First-principles data

Formula, Symmetry, Case, Theory, Remark, Result, experiment
H-type La2Si2O7, P-1, -0.75% uniaxial strain along [010], DFT-r2SCAN, -, "energy relative to the unstrained cell 0.360 meV/atom; uniaxial stress, positive in tension -1.169 GPa", -
RhNiPt2Al4, "Imm2, orthorhombic", "uniaxial [010] strain of -2.4%, laterally clamped", DFT-r2SCAN, -, calculated band gap 0.0 eV, -
CdSnBi2, "Fm-3m, cubic", -, DFT-r2SCAN, -, formation energy 0.2 eV per atom, -
Sr2CuO2Cl2, I4/mmm, +2% uniaxial strain along [110], DFT-r2SCAN, -, volume 18 Å³ per atom, unstrained Sr2CuO2Cl2 (I4/mmm): volume 17.63 Å³/atom (diffraction)
Mo2Ir3Co3, P-6m2, -, MS2, -, net magnetic moment 0.5 μB per atom, -
Zr2AgGa3, "R-3m, rhombohedral", -, PET-OMat-S (machine-learned potential), without LO-TO splitting, highest zone-center phonon frequency 281 cm⁻¹, -
Pd4Ni5, "I4/m, tetragonal", -, DFT-PBEsol, -, formation energy 0.1 eV per atom, -
hexagonal zinc telluride, "P6_3mc, hexagonal", uniaxial [11-20] strain of +1%, DFT-r2SCAN, -, mean electron effective mass 0.11 electron masses, unstrained ZnTe (F-43m): electron mass 0.13 m_e
IrCu3Al6, P3m1, -, PET-OMat-S (machine-learned potential), -, lowest optical phonon at the zone centre (negative if imaginary) 75.91 cm⁻¹, -
LaNiAs, P63/mmc, on the lattice of LaNiSb, DFT-r2SCAN, -, net magnetic moment 0.0 μB per atom, -
PbCd3S3Se, "R3m, rhombohedral", -, N12, -, hole mass (harmonic mean over directions) 0.427 m_e, -
Co3IrNi2, "P2/m, monoclinic", -, MS1, doubtful: it includes the strain energy of another functional's geometry, formation energy 0.0 eV per atom, -
Mn2Co21B6, "Fm-3m, cubic", under biaxial strain of -1.5% in the (001) plane, PET-OMat-S (machine-learned potential), -, volume 9 Å³ per atom, -
L10 PdHg, -, -, MACE-MPA-0 (machine-learned potential), -, lowest optical phonon at the zone centre (negative if imaginary) 110.6 cm⁻¹, -
Fe3CoPtNi7, "Pmmm, orthorhombic", under biaxial strain of -1% in the (001) plane, DFT-HSE06, -, net magnetic moment 1.5 μB per atom, -
Ca8Sn3GeP8, "P1, triclinic", -, PET-OMat-S (machine-learned potential), without LO-TO splitting, highest zone-center phonon frequency 305 cm⁻¹, -
Ta3MoO8, "I4/mmm, tetragonal", -, HISS, doubtful, calculated band gap 1.1 eV, -
AgGaO2 (silver gallium oxide), "Pna2_1, orthorhombic", under +3.6% shear between [001] and [010], DFT-HSE06, -, mean distance to the nearest neighbour 1.968 Å; shortest distance from O to its first shell of neighbours 1.835 Å; longest distance from O to its first shell of neighbours 1.851 Å, -
Cd2ZnS2Se, P3m1, -, DFT-PBEsol, -, hole mass (harmonic mean over directions) 0.252 m_e, -
IrCo2PtAl4, "R-3m, rhombohedral", -, DFT (LDA), -, formation energy -0.8 eV per atom, -
Ta2MoCo8Ni, "P3m1, trigonal", -, PET-OMat-S (machine-learned potential), without LO-TO splitting, highest zone-center phonon frequency 390 cm⁻¹, -
Pd8Al, "I4/mmm, tetragonal", at 3 gigapascals, DFT-r2SCAN, -, volume 15 Å³ per atom, -
MgCd2Zn4Te7, "R3m, rhombohedral", at 4 gigapascals, DFT-HSE06, -, change in volume -7.478 %, -
SbInF6, R-3, -1.5% biaxial strain in the (0001) plane, DFT-PBEsol, -, volume 17 Å³ per atom, -